## 2H-SiC, (11-20) biaxial strain, ε∥ = +2%, ε⊥ = 0
MACE-MPA-0 (machine-learned potential) results
lowest Γ-point phonon frequency excluding acoustic modes (imaginary reported as negative): 260.2 cm^-1

## Si2N2O (Cmc21)
PBE results
lowest Γ-point phonon frequency excluding acoustic modes (imaginary reported as negative): 174.9 cm^-1
mean electronic dielectric constant ε∞: 3.361
polarization-averaged long-wavelength refractive index: 1.833
observed: refractive index 1.855 (at 589 nm, middle principal value)

## GaAlN2 (P4/mmm, no. 123), ε_[110] = +0.5%, uniaxial
PBE+D3(BJ) results
lowest Γ-point phonon frequency excluding acoustic modes (imaginary reported as negative): 219.7 cm^-1
mean electronic dielectric constant ε∞: 6.513
observed: Al0.5Ga0.5N (alloy, P63mc): electronic permittivity 4.4 (film, in the basal plane, infrared ellipsometry)

## SnSiGe (Cm, no. 8), -0.8% (100) biaxial strain
SevenNet-l3i5 (machine-learned potential) results
lowest Γ-point phonon frequency excluding acoustic modes (imaginary reported as negative): 63.12 cm^-1

## Cu2H2OS (Pm, no. 6), +0.8% (001) biaxial strain
MACE-MPA-0 (machine-learned potential) results
lowest Γ-point phonon frequency excluding acoustic modes (imaginary reported as negative): 84.27 cm^-1

## IrCeKO4 (I4mm, no. 107)
SevenNet-l3i5 (machine-learned potential) results
lowest Γ-point phonon frequency excluding acoustic modes (imaginary reported as negative): -89.45 cm^-1

## InGaSb2 (P3m1), +3% uniaxial strain along [1-100]
PBE results
lowest Γ-point phonon frequency excluding acoustic modes (imaginary reported as negative): 30.50 cm^-1

## Ta3HfC4 (Pm-3m, no. 221), at p = 2.5 GPa
PBE results
lowest Γ-point phonon frequency excluding acoustic modes (imaginary reported as negative): 149.4 cm^-1